First-principles data

trigonal CdGa₃(CN₂)N₃ in P3m1 by HSE06 → volume 12.2 Å³ per atom
rhombohedral Li₃Zr₄Ni₄In₃Sn in R3m by HSE06 → energy of formation -0.53 eV per atom
YO in R-3m by r2SCAN → computed band gap 0.00 eV
cubic Cr₃Co₂SiN in Fd3̄m by PBEsol (remark: the magnetic order is undecided) → largest atomic moment 0.73 μB, magnetisation 0.00 T, size of the spin polarisation at Fermi level 0.00 %, lead of parallel spins over the best other order -1 meV per magnetic atom
CdTe2 in P-421m by HSE06 → computed least direct gap 1.84 eV
monoclinic BaHgS₂ in C2/m by PBEsol → net moment 0.00 μB per atom
TlBi in P21/m by r2SCAN → bulk modulus 30 GPa
orthorhombic BaLaGa₃O₇ in Cmm2, (131) surface plane by r2SCAN → surface energy 1.09 J/m²
cubic perovskite BaTiO₃, (211) surface plane, alternative termination by r2SCAN (remark: may be polar) → surface energy 2.18 J/m²
rhombohedral Rh₂Ir in R3̄m, wavelength: 633, thickness: 10 by PBEsol → mean absorption of a small sphere in water from 400 to 700 nm 6.6 μm² per μm³, mean absorption of a small sphere in water from 700 to 1350 nm 1.7 μm² per μm³, mean ε2 of the transitions between bands from 800 to 2500 nm 92.1
orthorhombic Ti₅ZnB₄N in Pmmm by r2SCAN → logarithmic mean energy of the phonons that couple 37.9 meV, product of λ and the phonons' mean square energy in r2SCAN 747 meV²
orthorhombic WMoSe₂S₂ in Pmc2₁ by r2SCAN+rVV10 → density 7.19 g/cm³, energy above competing phases 21 meV/atom, cohesive energy 5.12 eV/atom
MgNiO3 in R-3 by r2SCAN → net moment 0.00 μB per atom
monoclinic GdBiFe₂O₆ in P2₁/m by HSE06 → computed band gap 3.19 eV [experimental value: GdBiFe2O6 (alloy, Pnma): band gap 1.8 eV (UV-vis absorption)]
cubic Sc₈N₇ in Fm3̄m by r2SCAN → volume 12.2 Å³ per atom
monoclinic Nb₃TeIBr₃Cl₃ in Cm by GLLB-SC → computed excess of the least direct gap over the band gap in GLLB-SC 0.00 eV